gamma-tungsten oxide (W18O49): calculated and measured properties

Density
- calculated, r2SCAN+U+rVV10: 7.71 g/cm³
- calculated, r2SCAN: 7.7 g/cm³
- calculated, r2SCAN+U: 7.66 g/cm³
- experiment: 7.78 g/cm³ (γ, theoretical (X-ray) density)
- experiment: 7.7 g/cm³ (single crystal, whiskers)

Formation energy
- calculated, vdW-DF3-opt2: -2.307 eV/atom
- calculated, r2SCAN: -2.3 eV/atom
- calculated, HSE06+D3: -2.011 eV/atom
- calculated, HSE06, corrected for spin-orbit coupling: -2.077 eV/atom
- calculated, PBE+D3: -2.13 eV/atom
- calculated, B3LYP: -2.302 eV/atom
- calculated, r2SCAN+U+rVV10: -2.162 eV/atom
- calculated, PBE0: -2.086 eV/atom
- calculated, PBE: -2.151 eV/atom
- calculated, revPBE: -2 eV/atom
- calculated, PBEsol: -2.212 eV/atom
- calculated, HSE06: -2.089 eV/atom
- calculated, LDA: -2.486 eV/atom
- calculated, r2SCAN+rVV10: -2.319 eV/atom
- experiment: -13800 kJ/mol, or -2.13 eV/atom (formation enthalpy, monoclinic)

Volume
- calculated, r2SCAN+D3: 13.11 Å³/atom
- calculated, RPBE: 13.72 Å³/atom
- calculated, optB88-vdW: 13.42 Å³/atom
- calculated, PBE0: 13.06 Å³/atom
- calculated, revTPSS: 13.35 Å³/atom
- calculated, PBE: 13.49 Å³/atom
- calculated, PBEsol: 13.16 Å³/atom
- calculated, r2SCAN: 13.17 Å³/atom
- calculated, PBE+U: 13.8 Å³/atom
- calculated, HSE06: 13.06 Å³/atom
- calculated, r2SCAN+U+rVV10: 13.15 Å³/atom
- calculated, PET-OMATPES (a learned potential that was trained on r2SCAN), at its own relaxed structure and not DFT's: 13.28 Å³/atom
- calculated, BEEF-vdW: 13.55 Å³/atom
- calculated, LDA: 12.9 Å³/atom
- experiment: 13.13 Å³/atom (diffraction)
- experiment: 13.16 Å³/atom (diffraction)